Simulation summary

Within HSE06 hybrid DFT, Rh at the Cd position (RhCd) in ilmenite SnCdO3 (1-in-8 replacement) (remark: doubtful) is found to have a computed widest band gap in the vicinity of the Fermi level of 1.807 eV. When undoped SnCdO3 (ilmenite, R-3) is measured, the band gap is 3.07 eV.

a (101)-oriented NiCeSb2 surface [P4/nmm] (film thickness 11.8 Å) was studied in r2SCAN meta-GGA, where its workfunction equals 4.51 eV.

Pb at the In position (PbIn) (site 1 of 2) in Ga2In2SeTe3 [P3m1] (1-in-8 replacement) was studied in HSE06+D3(BJ) (remark: doubtful: it includes the strain energy of another functional's geometry), where its energy of substitution equals 1.19 eV.

Within r2SCAN meta-GGA, the (100) surface of Ag2InGaSe2Te2 [C2] (9.3 Å film) (remark: doubtful: the cells may differ in a second way, such as a distortion that only some of them made, so their differences needn't come from the stated change) is found to have an ionization potential of 5.50 eV.

a (11-20)-oriented Tl2GeF6 surface [P-3m1] (film thickness 5.8 Å) was studied in DFT-LDA, where its ionization potential equals 7.57 eV.

a (001)-oriented Sn3GaSc2 surface [I41/amd] (film thickness 7.5 Å) was studied in MACE-MPA-0 (machine-learned potential), where its surface formation energy equals 0.86 J/m².

Si substituting for As in InGa5P4As2 [C222] (1 in 4) was studied in HSE06 hybrid DFT (remark: doubtful: it includes the strain energy of another functional's geometry), where its energy of substitution equals 2.01 eV.

Within r2SCAN meta-GGA, Ge substituting for Al (site 2 of 5) in CoAl7 [P2/m] (14.3% Ge) is found to have a unit-cell edge length a of 4.664 Å, a lattice constant b of 2.826 Å, a c lattice constant of 9.109 Å, a ⟨dNN⟩ (dopant site, 12-fold coordination) of 2.841 Å and a relative change in volume per atom of 0.881 %.

CoRh2Ru2 [Immm] was studied in mBEEF, where its net magnetization equals 0.36 μB/atom.

Neutral Co on the Ge site (CoGe) in Co4Ba3Ge4 [I-43m] (33-atom supercell, referenced to the pure elements) was studied in GGA-PBEsol, where its formation energy E_f equals 2.53 eV.

Within DFT-LDA, Al at the Be position (AlBe) in BeNaP [P-6m2] (x_Al = 12.5%) is found to have a computed HOMO-LUMO gap of 0.000 eV.

Within r2SCAN meta-GGA, In4Au5AgSb4 [P-1] is found to have an enthalpy of formation of -0.15 eV/atom.

Within r2SCAN meta-GGA, La at the Y position (LaY) (next to 3 S and 3 Se) in Y8CSe3S4 [R-3m] (1-in-16 replacement) is found to have a N(E) within ~0.4 eV of EF of 0.340 states/eV per atom.

A 2D form of CaOCl [C2/m] (3L) was studied in HSE06+D3, where its mean NN distance equals 2.195 Å, its thickness t measured between outermost atomic centres equals 23.46 Å and its mean interlayer distance equals 8.852 Å.

Within SevenNet-l3i5+D3(BJ) (machine-learned potential), As substituting for S (site 2 of 8) in ZrTi2SnS8 [P3m1] (1 in 24) is found to have an energy of substitution of 2.20 eV.

Within r2SCAN meta-GGA, Ba at the K position (BaK) in orthorhombic perovskite NbKO3 (1-in-6 replacement) is found to have an energy of substitution of -2.13 eV.

NiMoSrP2 [I-4m2] was studied in GGA-PBEsol, where its bulk modulus B equals 87 GPa.

Within GGA-PBEsol, a (110)-oriented Hf3Se surface [I-4] (film thickness 15.3 Å) is found to have a N(E) within ~0.2 eV of EF of 0.818 states/eV per atom.

Within WC, a (110)-oriented AlRh2Mg surface [P4/mmm] (film thickness 6.4 Å) (remark: doubtful) is found to have a N(E) within ~0.2 eV of EF of 0.594 states/eV per atom.

Within HSE06+D3(BJ), Zr at the Nb position (ZrNb) (site 2 of 2) in triclinic NbS3 (x_Zr = 12.5%) is found to have a computed widest band gap in the vicinity of the Fermi level of 0.585 eV and a computed HOMO-LUMO gap of 0.000 eV. Experiment gives undoped NbS3 (P-1) a band gap of 1.0 eV (photoconduction edge).

ZnNi4O5 [C2/m] was studied in r2SCAN+rVV10 (remark: not the ground state), where its largest atomic spin magnetic moment equals 1.690 Bohr magnetons.

a (001)-oriented W2Ti surface [I4/mmm] (film thickness 9.5 Å) was studied in GGA-PBEsol, where its surface formation energy equals 4.62 J/m².

Within PET-OMAD-S (machine-learned potential), neutral interstitial H (H_i) in InPd4La2Si3 [P-4m2] (30-atom supercell, referenced to the pure elements) is found to have a formation energy E_f of 0.12 eV.

O at the N position (ON) in MnCN2 [R-3m] (1-in-16 replacement) was studied in r2SCAN meta-GGA (remark: doubtful), where its total spin magnetic moment of the cell equals 0.015 Bohr magnetons and its largest atomic spin magnetic moment equals 4.308 Bohr magnetons.